Within EAM (force field), PtPd4Ni4 [#139] is found to have a cell volume per atom of 13.1 Å^3/atom.
P_Mg in MgGeO3 ilmenite (1 out of 8) was studied in HLE17, where its total spin moment m_s of the cell equals 0.995 Bohr magnetons and its maximum site-projected spin moment equals 0.389 Bohr magnetons.
S_O (5-fold site) in orthorhombic SrSnO3 [#62] (8.33% S-doped) was studied in GW (G0W0@r2SCAN), where its calculated maximum bandgap in the neighbourhood of the Fermi energy equals 3.016 eV and its calculated gap between the highest occupied and lowest unoccupied levels equals 3.016 eV. Measurements on undoped SrSnO3 (Pnma) find a band gap of 3.9 eV (powder, 295 K, UV-Vis-NIR reflectance).
Within r2SCAN+rVV10, a (11-20) slab of La2FePdO6 [#148] (8.5 Å thick) (remark: not the ground state) is found to have an electron affinity χ of 4.99 eV.
Ti6Cu4In5Pb [Amm2] was studied in r2SCAN+rVV10, where its calculated band gap E_g equals 0.00 eV.
The (100) surface of La2AlSi [P21/m] (5.8 Å film) was studied in HSE06, where its WF equals 3.26 eV.
Neutral Te_S in a sheet of InGaSTe (simulation box of 36 atoms) was studied in PBEsol (remark: doubtful), where its IP equals 5.88 eV.
Zr substituting for Nb in Ti2NbSn [P42/mmc] (1 in 8) was studied in r2SCAN+SOC, where its DOS within ~0.4 eV of E_F equals 1.310 states/eV per atom.
Within vdW-DF2, Si_Ga (site 1 of 2) in Ga2AlN3 [#157] (1 out of 12) (remark: doubtful: it includes the strain energy of another functional's geometry) is found to have a substitutional energy of 0.36 eV.
Within HSE03, a (101) film of Ta3WRu2 (about 9 Å thick ({310} on the underlying cubic axes), with Cu for the outermost Ru) is found to have a WF of 4.58 eV.
The (110) surface of PtAu4Ag [Cmc21] (8.4 Å film) was studied in HSE06, where its calculated band gap E_g equals 0.00 eV.
Neutral Li_i in In5AlSb6 [#156] (36-atom supercell, referenced to the pure elements) was studied in N12 (remark: doubtful: it includes the strain energy of another functional's geometry), where its ΔE_f equals -0.07 eV.
A (11-20) slab of Mg2YPd4Al [#166] (11.3 Å thick) was studied in HSE06 (remark: doubtful: it includes the strain energy of another functional's geometry), where its γ_surf equals 1.12 J/m2.
Within B3LYP, N substituting for O (5-fold site) in Ca6TiO8 [Fm-3m] (6.25% N) (remark: doubtful: the run may have ended in a false, metastable or unconverged electronic or spin state) is found to have a calculated maximum bandgap in the neighbourhood of the Fermi energy of 3.174 eV, a calculated gap between the highest occupied and lowest unoccupied levels of 0.000 eV and a maximum site-projected spin moment of 0.594 Bohr magnetons.
Lu_Ag in α′-Ag3In (1 out of 24) was studied in r2SCAN+SOC (remark: doubtful), where its substitutional energy equals -0.72 eV.
Within r2SCAN, a (100) slab of La8AuZn2 [#12] (9.0 Å thick) is found to have a WF of 2.90 eV.
Within EAM (force field), TaTi5Fe2 [#115] is found to have a cell volume per atom of 16.3 Å^3/atom.
The (010) surface of RbGeF2Cl [P21/m] (12.0 Å film) was studied in SG4, where its IP equals 5.79 eV.
The (001) surface of ZrPtGe [Pnma] (3.8 Å film) was studied in PBEsol, where its DOS within ~0.2 eV of E_F equals 1.017 states/eV per atom.
Within HSE06, La2Ni3Ge [#187] (remark: doubtful: it includes the strain energy of another functional's geometry) is found to have a formation enthalpy of -0.50 eV atom⁻¹.
Within r2SCAN, WMoGe4 [#65] is found to have a DOS within ~0.2 eV of E_F of 0.180 states/eV per atom.
Neutral B_Al (site 1 of 2) in GaAl2B3N6 [#6] (simulation box of 24 atoms) was studied in PBEsol, where its calculated maximum bandgap in the neighbourhood of the Fermi energy equals 2.627 eV and its calculated gap between the highest occupied and lowest unoccupied levels equals 2.627 eV.
A (11-20) slab of MgCd2HgTe4 [#160] (4.6 Å thick) was studied in HSE06, where its mean nearest-neighbour (NN) spacing equals 2.745 Å, its extent of the slab's atomic coordinates along the surface normal equals 2.828 Å and its smallest interatomic separation equals 2.717 Å.
Within HSE06, Fe_Mn in TiMoMn4 [#216] (1 out of 16) (remark: doubtful: it includes the strain energy of another functional's geometry) is found to have a substitutional energy of -0.33 eV.
S substituting for O in SrB2MnO6 [R-3] (1 in 24) was studied in r2SCAN, where its substitutional energy equals 3.85 eV.
SrTiSb2 [R-3m] was studied in PET-OMAD-S (machine-learned potential) (remark: without LO-TO splitting), where its ω_max(Γ) equals 216 cm-1.
Neutral V_O in TlCoB2O6 [#148] (simulation box of 30 atoms) was studied in DSH (remark: doubtful), where its calculated maximum bandgap in the neighbourhood of the Fermi energy equals 2.632 eV.
Within HSE06, Cl_Te in a sheet of Si2Te (1 out of 8) (remark: doubtful: the k-mesh, or the interpolation on it, may be too coarse) is found to have a WF of 3.99 eV.
Within SOGGA, a (100) slab of In2AlAs3 [#5] (12.6 Å thick) is found to have a calculated band gap E_g of 0.90 eV.
Neutral V_Au in A15 Zr3Au (simulation box of 32 atoms) was studied in r2SCAN, where its average outward movement of the atoms coordinating the defect site equals 0.043 Å and its largest displacement of a host atom equals 0.044 Å.
Within MACE-MPA-0 (machine-learned potential), W_Cr in CrPd2Au [#123] (1 out of 8) is found to have a substitutional energy of 0.73 eV.
Within TM, a (010) slab of CaZnAs [#12] (10.5 Å thick) is found to have an electron affinity χ of 3.04 eV.